Compound; Symmetry; Case; experiment; Method; Volume [Å³/atom]
Ga2Ag3Sr; #191; -; -; rMS-RPBEl; 21
rock-salt yttrium monoselenide; -; -; volume 23.76 Å³/atom (diffraction); BLYP; 25
ordered In0.125Ga0.625Al0.25As; #5; -; -; HSE06; 24
zirconium digermanide; #180; -; ZrGe2 (Cmcm): volume 17.78 Å³/atom (diffraction); PBEsol; 18
TaO2; P-3m1; -; TaO2 (I41/a): volume 11.31 Å³/atom (diffraction); rVV10; 13
In2Bi2Sb2S9; #12; -; -; SCAN+rVV10; 24
ordered Mg0.5Cd0.5SnTe2; #10; -; -; PET-MAD-S 1.6 (machine-learned potential); 30
Re3Pt5; Cmmm; -; -; r2SCAN; 15
Cd2As2O7; P-1; -; Cd2As2O7 (C2/m): volume 13.55 Å³/atom (293 K, diffraction); r²SCAN-L; 14
Ga2BPAs2; Imm2; -; -; PET-OMAD-S (machine-learned potential); 18
PbCaLi2Cl6; #146; +1.5% uniaxial strain along [0001]; -; PBEsol; 24
In4AgTa5; #123; at 16 GPa; -; PET-OMAD-S (machine-learned potential); 17
ordered MgSn0.5Si0.5N2; #121; -; -; HSE06; 12
Co5Ga3; Cmmm; -; -; MACE-MPA-0 (machine-learned potential); 12
InAu2; #194; -; -; SevenNet-l3i5 (machine-learned potential); 20
Ni3Sr2O5; #65; -; -; r2SCAN; 13
SiF4; C2/c; -; SiF4 (I-43m): volume 15.83 Å³/atom (diffraction); PET-MAD-S 1.6+D3(BJ) (machine-learned potential); 14
ordered LaNiSn0.5Si0.5N; #99; -; -; PBEsol; 16
AlCo4Ta3; #123; -; -; PBEsol; 13
87R-carborundum; -; -; volume 10.36 Å³/atom (diffraction); SG4; 10
MgCd3Te4; R3m; -; -; vdW-DF-C09; 34
Pb2Sc2Mg; #127; -; -; r2SCAN; 24
PbGe11; #21; -; -; r2SCAN; 24
AlV2; #63; -; -; AM05; 14
Ta3Os; Pm-3n; -0.75% uniaxial strain along [110]; -; mBEEF; 16
W3NbS7Te; #156; -; -; r²SCAN+D3(BJ); 19
γ-tungstic oxide; -; +1.5% biaxial strain in the (010) plane; unstrained WO3 (P21/c): volume 13.24 Å³/atom (diffraction); PBEsol; 14
ordered Ba0.5Sr0.5AgAuSnSe4; #3; -2% biaxial strain in the (001) plane; -; r2SCAN; 28
YNa2KCl6; #146; -; -; PBEsol; 28
Ag4Sn; R-3m; -; -; r2SCAN; 19
Nb10Pb7; P-31m; -1.6% biaxial strain in the (0001) plane; -; PBEsol; 20
MgCu4Sn-type Ni4LaMg; -; +3% biaxial strain in the (001) plane; -; r2SCAN; 15